DFT results

r2SCAN gives CoRu3 [Pmm2] a magnetic moment of 0.27 μB/atom.
LDA gives ThCr2Si2-type BaCo2As2 [I4/mmm] (spins ferromagnetic) a density of electronic states g(E) within roughly 0.4 eV on either side of the Fermi level of 0.840 states/eV per atom, a spin polarization P close to the Fermi level of 12.46 % and a largest single-site spin moment (m_max) of 0.440 μ_B.
HSE06@PBE predicts that ilmenite-type ZnGeO3 (under biaxial strain of +1% in the (10-10) plane) has a calculated band gap of 3.78 eV.
SevenNet-0+D3(BJ) (machine-learned potential) gives ordered GaAs0.5Sb0.5 [Pmc2_1] (uniaxial strain ∥ [100]: +2%) an energy relative to the unstrained structure of 1.609 meV/atom and a tension-positive uniaxial stress of 0.993 GPa.
PET-MAD-S 1.6 (machine-learned potential) predicts that RhRu2 [C2/c] has a heat of formation of 0.01 eV/atom.
PBEsol gives Sn4PbSe5 [I4/mmm] a cell volume per atom of 26.8 Å^3/atom.
As measured, unstrained LaGa2 (P6/mmm) has a volume of 23.79 Å³/atom (diffraction). PET-OMat-S (machine-learned potential) predicts that LaGa2 [P6/mmm] (+1.5% biaxial strain in the (0001) plane) has a cell volume per atom of 24.6 Å^3/atom.
HSE06@PBE gives a sheet of MoS2 (-1.2% biaxial strain in its plane) a calculated band gap of 2.35 eV.
PBEsol predicts that Ga2LaN3 [P-3m1] has a Hill-averaged shear modulus G_H of 37.97 GPa, a VRH-averaged elastic modulus E of 105.7 GPa, an elastic modulus C11 of 226.0 GPa, an elastic modulus C12 of 129.3 GPa, an elastic modulus C13 of 105.2 GPa and an elastic modulus C33 of 344.6 GPa.
r2SCAN gives TiAl2SrO6 [I-42m] a heat of formation of -3.08 eV/atom.
r2SCAN predicts that ordered ZnS0.25Te0.5Se0.25 [Pmm2] has a directional harmonic mean hole mass ⟨1/m_h*⟩⁻¹ of 0.265 m₀.
LDA gives ordered Mg0.25Cd0.5Zn0.25S [P3m1] ((0001) plane strained biaxially by +1.5%, remaining dimensions unchanged) a calculated min. direct gap of 1.295 eV.